Computed values

DFT-PBEsol gives Heusler LiPd2Ge (Fm-3m, cubic) an E_form of -0.63 eV per atom. optB88-vdW predicts that α-ThC2 (C2/c) has an atomic volume of 15.7 Å³ per atom. In the lab, ThC2 (C2/c) shows a volume of 14.69 Å³/atom (diffraction). HSE06+D3 predicts that NaBrO3 (P213) has an incompressibility of 34 GPa. Measurements on it find a bulk modulus of 30.9 GPa (single crystal, 298 K, from single-crystal elastic constants). HSE06+D3 predicts that spinel cobalt(II,III) oxide (remark: D3 may have made this false) has a modulus of elasticity in shear (isotropic) of 95.9 GPa, an isotropic Young's modulus of 254 GPa, an isotropic Poisson's ratio of 0.326, a single-crystal elastic constant C11 of 332 GPa, a single-crystal elastic constant C12 of 198 GPa and a single-crystal elastic constant C13 of 198 GPa. Measurements on Co3O4 (Fd-3m) find a shear modulus of 83.7 GPa (polycrystal, 295 K, resonant ultrasound spectroscopy), a Young's modulus of 219 GPa (polycrystal, 295 K, resonant ultrasound spectroscopy) and a Poisson's ratio of 0.308 (polycrystal, 295 K, resonant ultrasound spectroscopy). DFT-PBEsol gives NiB (Cmcm) an atomic volume of 7.8 Å³ per atom. Measurements on NiB (Cmcm) find a volume of 8.02 Å³/atom (diffraction). vdW-DF2 predicts that Pb2Nb2O3(SeO3)4 (C2/c, monoclinic) has an E_form of -1.65 eV per atom. r2SCANh predicts that rhombohedral cesium germanium bromide has a computed energy gap of 2.18 eV. r2SCAN+D3 gives EuCd2P2 (P-3m1) a lattice parameter a of 4.308 angstrom and a c-axis lattice parameter of 7.050 angstrom. Experiment gives it a = 4.324, c = 7.179 Å (powder X-ray diffraction).